Simulation summary

Cs2Sn2Br3I3 (Cmmm), -0.5% uniaxial strain along [100] by DFT-PBEsol -> energy relative to the unstrained cell 0.150 meV/atom, uniaxial stress, positive in tension -0.229 GPa
MnTiBa₂O₆ (P4/mmm) by SevenNet-l3i5 (machine-learned potential) (remark: not the ground state) -> elastic constant C44 100.9 GPa
LuAlO3 (I4/mcm) by MACE-MPA-0 (machine-learned potential) -> energy of formation -3.42 eV per atom
AlGaCu₂O₄ (P-3m1), ε_biax = +3% in the (0001) plane by DFT-r2SCAN (remark: without LO-TO splitting) -> top optical phonon 776 cm⁻¹
Ni₂La₃ (R-3) by DFT-PBEsol -> energy of formation -0.24 eV per atom
cubic perovskite thallium manganese fluoride, cell parameters taken from KMnF₃ by PBEsol0 -> largest spin moment on one atom 4.650 μB [expt.: unstrained TlMnF3 (Pm-3m): ordered moment = 4.9 μB (for Mn, neutron powder diffraction)]
ordered Ga₀.₅Al₀.₅P (P-4m2) by DFT-PBE -> volume 20.9 Å³ per atom
ordered WS₁.₅Se₀.₅ (P3m1), uniaxially strained by +3% along [11-20], zero transverse strain by DFT-PBE (remark: doubtful: it includes the strain energy of another functional's geometry) -> energy relative to the unstrained cell -1.937 meV/atom
HfGe₂SiO₈ (Cmm2) by DFT-r2SCAN (remark: doubtful: it includes the strain energy of another functional's geometry) -> energy of formation -2.45 eV per atom
Ga₂BaAs₂ (P2₁/c), ε_biax = -1.5% in the (010) plane by HSE06@PBE -> calculated smallest direct gap 1.882 eV
Co₂LiO₃ (C2/c) by DFT-PBEsol (remark: doubtful) -> largest spin moment on one atom 2.417 μB
Pt₆FeMn (P4/mmm) by PET-OMat-S (machine-learned potential) -> energy of formation -0.29 eV per atom
BaPI (Cc) by PET-OMat-S (machine-learned potential) (remark: without LO-TO splitting) -> top optical phonon 173 cm⁻¹
Nb₂CSi (R-3m) by DFT-PBEsol -> energy of formation -0.50 eV per atom
ZnSc₂SiO₆ (P2₁/c), strained +1.5% in shear between [100] and [010] by DFT (LDA) (remark: doubtful) -> hole mass (harmonic mean over directions) 2.314 m_e
ordered Mg₀.₂₅Zn₀.₇₅O (Pc) by r2SCAN+rVV10 -> calculated band gap 1.79 eV [expt.: Mg0.25Zn0.75O (alloy, wurtzite, P63mc): band gap = 3.8 eV (film, 300 K, optical absorption)]
palladinite (palladium oxide) by DFT-HSE06 -> calculated smallest direct gap 0.886 eV [expt.: optical gap = 0.8 eV (298 K, Kramers-Kronig analysis)]
NbTaS₂Se₂ (P-6m2) by DFT (LDA) -> density of states within about 0.2 eV of the Fermi level 0.868 states/eV per atom
niobium ditelluride, freestanding sheet by DFT-r2SCAN -> lowest optical phonon at the zone centre (negative if imaginary) 95.03 cm⁻¹
Sc3GaN4 (R-3m), on the lattice of Sc3InN4 by PET-OMat-S (machine-learned potential) -> elastic constant C44 45.26 GPa
Lu2Ge2O5 (P-3m1), at 3 GPa by DFT-r2SCAN -> hole mass (harmonic mean over directions) 1.496 m_e
Ti₃SrBa₂O₉ (Pm), ε_biax = +2.4% in the (001) plane, all other strains zero by r2SCAN+rVV10 -> calculated smallest direct gap 2.905 eV
ZnCd₂SSe₂ (I-4m2) by DFT-PBE -> mean electron mass 0.08 electron masses
InScY₂Ba₄Se₁₀ (Cm) by optB88-vdW -> calculated smallest direct gap 1.508 eV
AgTlSe (P4/mmm), under 15 GPa by DFT (LDA) -> density of states within about 0.2 eV of the Fermi level 0.398 states/eV per atom
open-framework silicon (Si24), ε_biax = -0.75% in the (001) plane by spline MEAM (force field) -> volume 20.9 Å³ per atom [expt.: unstrained Si (Fd-3m): volume = 20.02 Å³/atom (298 K, diffraction)]
InBN₂ (R-3m) by DFT-PBEsol -> lowest optical phonon at the zone centre (negative if imaginary) -488.0 cm⁻¹
A15 trichromium silicide by SCAN -> density of states within about 0.2 eV of the Fermi level 0.646 states/eV per atom
Cu₂NiCo (Pmm2), +1.5% uniaxial deformation along [001] by DFT-PBE -> calculated band gap 0.00 eV
TiIrO4 (I-4m2) by DFT (LDA) -> density of states within about 0.2 eV of the Fermi level 0.619 states/eV per atom
Na2NiCl4 (I41/amd), spins ferromagnetic by DFT-r2SCAN -> volume 22.9 Å³ per atom
FeSrBO₄ (Ccc2) by PBE+U -> calculated gap between filled and empty bands at the mesh's k-points, which can be wider than the band gap (0 if under 0.1 eV) 3.26 eV